Computed values

formula	symmetry	theory	remark	formation energy [eV atom⁻¹]	experiment
orthorhombic GaHg$_{2}$AgSe$_{2}$S$_{2}$	Fmm2, No. 42	DFT (r2SCAN)	-	-0.41	-
orthorhombic-I HfO2	Pbca	optB88-vdW	doubtful: it includes the strain energy of another functional's geometry	-3.89	HfO2 (P21/c): formation enthalpy -1145 kJ/mol (298 K, Barin thermochemical tables)